Calculated properties

Task: estimate the DFT (r2SCAN) result for zirconium ditelluride (P2₁/m, no. 11).
Answer: calculated minimum direct energy gap 0.686 eV

Q: What does hybrid DFT (HSE06) give for ordered Sr₀.₇₅Ca₀.₂₅F₂ (I4/mmm, no. 139)?
A: The cell parameter a is 5.729 Å, the c lattice constant is 11.45 Å, the crystallographic density Dx is 4.022 g/cm3 and the ⟨dNN⟩ is 2.438 Å.

Task: estimate the DFT (PBEsol) result for BeZn2SeTe2 (P3m1) (remark: without LO-TO splitting).
Answer: ω_max(Γ) 514 cm⁻¹

Q: What does DFT (PBEsol) give for Ta₂ZrSi₆ (C222, no. 21)?
A: The density of states N(E) averaged over approximately EF ± 0.2 eV is 0.213 states/eV per atom, the Hill shear modulus is 140.5 GPa, the aggregate Young's modulus Y (VRH) is 333.6 GPa, the ν_VRH is 0.187, the polycrystalline P-wave velocity is 6.880 km/s and the transverse sound velocity vt of the polycrystalline aggregate is 4.267 km/s.

As measured, unstrained V2MoO8 (Cmm2) has a volume of 13.18 Å³/atom (diffraction).
Q: What does DFT (r2SCAN) give for V₂MoO₈ (Cmm2, no. 35) (uniaxial strain ε = +2% along [100])?
A: The V/N is 13 Å^3/atom.

Task: estimate the DFT (r2SCAN) result for In₄NAs₃ (P3m1, no. 156) (at p = 3 GPa).
Answer: density of states N(E) averaged over approximately EF ± 0.2 eV 0.070 states/eV per atom

Q: What does PET-MAD-S 1.6 (machine-learned potential) give for ScRhCuAu (Pmmm, no. 47)?
A: The bulk elastic modulus is 146 GPa.

Q: What does DFT (PBEsol) give for ScV₃Ru₄ (P4/mmm, no. 123)?
A: The formation energy from the elements is -0.3 eV atom⁻¹.

Q: What does DFT (PBEsol) give for silver selenate (Fddd, no. 70) (using the Ag₂SO₄ cell parameters)?
A: The ⟨dNN⟩ is 1.823 Å and the average distance from the Se site to its 4 nearest neighbors is 1.663 Å.

Q: What does DFT (r2SCAN) give for Sr₂CaCu (P4mm, no. 99) (using the Sr₂CaAu cell parameters)?
A: The basal-plane resistivity due to electron-phonon scattering at room temperature is 24.90 μΩ-cm, the c-axis electron-phonon resistivity at room temperature is 18.13 μΩ-cm, the λ is 0.244 and the electronic mean free path ℓ at room temperature is 11.49 nm.

Task: estimate the r²SCAN+rVV10 result for CoVO₃ (R3̄, no. 148).
Answer: net magnetization 0.8 μB per atom

Q: What does DFT (r2SCAN) give for Rh2Pd3 (I4/mmm) (on the lattice of Rh2Ni3)?
A: The lowest zone-center optical phonon frequency (negative if imaginary) is 134.5 cm⁻¹.

Task: estimate the DFT (r2SCAN) result for Mg2SnPbS2Se2 (Cm) (+2% uniaxial strain along [001]).
Answer: longest Pb bond length in the first coordination shell 3.249 Å and mean transverse normal strain -0.553 %

Q: What does hybrid DFT (HSE06) give for Fr₂ZnF₅ (P4/mmm, no. 123) (uniaxial strain ε = -1% along [110])?
A: The V/N is 23 Å^3/atom.

Task: estimate the DFT (PBEsol) result for Mo₂RhCu (P4/mmm, no. 123).
Answer: bulk elastic modulus 259 GPa

Q: What does hybrid DFT (HSE06) give for ordered HgS₀.₅Se₀.₅ (R3m, no. 160)?
A: The calculated energy gap is 0.0 eV.

Q: What does PET-OMAD-S (machine-learned potential) give for Sc6Sn2N (Fm-3m) (remark: without LO-TO splitting)?
A: The ω_max(Γ) is 455 cm⁻¹.

In the lab, unstrained Ga2S3 (Cc) shows a highest zone-centre phonon of 407 cm⁻¹ (powder, Raman scattering).
Q: What does DFT (PBEsol) give for gallium sesquisulfide (Imm2, no. 44) (+1% equibiaxial strain in (001), other strain components zero) (remark: without LO-TO splitting)?
A: The ω_max(Γ) is 391 cm⁻¹.

When unstrained CdSnO3 (ilmenite, R-3) is measured, the band gap is 3.07 eV.
Task: estimate the TPSS result for ilmenite cadmium metastannate (R3̄, no. 148) ((101̄0)-plane biaxial strain: +2.4%).
Answer: calculated energy gap 1.2 eV

When unstrained KSbS2 (C2/c) is measured, the thermal conductivity is 1.58 W/(m K) (300 K).
Q: What does DFT (r2SCAN) give for KSbS2 (C2/c) (-0.75% uniaxial strain along [010])?
A: The lowest zone-center optical phonon frequency (negative if imaginary) is 50.68 cm⁻¹, the mean phonon thermal conductivity κph at a temperature of 300 K is 1.428 W/mK and the direction-averaged lattice contribution to the thermal conductivity at room temperature with every element isotopically pure is 1.432 W/mK.

Task: estimate the DFT (r2SCAN) result for BaPt (R3̄m, no. 166) (remark: doubtful).
Answer: density of states N(E) averaged over approximately EF ± 0.2 eV 0.767 states/eV per atom, ⟨vF⟩ 2.545 10⁵ m/s, ħω_p (directional average) 2.091 eV and Drude plasma energy ħω_p along the c axis 2.471 eV

Q: What does r²SCAN+D3(BJ)-ATM give for RbCaAt3 (P63/mmc)?
A: The V/N is 48 Å^3/atom.

Task: estimate the DFT-LDA result for Ga₆PSb₅ (Pmm2, no. 25) (remark: doubtful: it includes the strain energy of another functional's geometry).
Answer: formation energy from the elements -0.2 eV atom⁻¹

Task: estimate the DFT (PBEsol) result for copper selenophosphate (P4̄3m, no. 215).
Answer: density of states N(E) averaged over approximately EF ± 0.2 eV 0.330 states/eV per atom

Q: What does DFT (PBEsol) give for SrCu₂Ga (C2/m, no. 12) (remark: without LO-TO splitting)?
A: The ω_max(Γ) is 230 cm⁻¹.

Task: estimate the optB88-vdW result for Rb₂PbAs₂ (Ibam, no. 72).
Answer: V/N 39 Å^3/atom

Q: What does PET-OMat-S (machine-learned potential) give for Au₃Sn₆BiSb₂ (C2/m, no. 12) (uniaxial strain ε = -0.75% along [001]) (remark: without LO-TO splitting)?
A: The ω_max(Γ) is 119 cm⁻¹.

Q: What does DFT (r2SCAN) give for BaSrHf₂O₆ (Imm2, no. 44)?
A: The formation energy from the elements is -3.6 eV atom⁻¹.

Task: estimate the SevenNet-l3i5+D3(BJ) (machine-learned potential) result for Ga2AlP2As (Cm).
Answer: V/N 21 Å^3/atom

Q: What does AM05 give for TiPdAuIn (F4̄3m, no. 216)?
A: The formation energy from the elements is -0.5 eV atom⁻¹.

In experiments on SiS2 (I-42d), the volume is 21.34 Å³/atom (diffraction).
Q: What does HISS give for SiS2 (Pnnm)?
A: The V/N is 17 Å^3/atom.

Q: What does PET-MAD-S 1.6 (machine-learned potential) give for zirconium germanate (I4₁/amd, no. 141) ((001)-plane biaxial strain: +1%)?
A: The E_strain is 2.502 meV/atom and the average in-plane stress (tensile positive) is 3.334 GPa.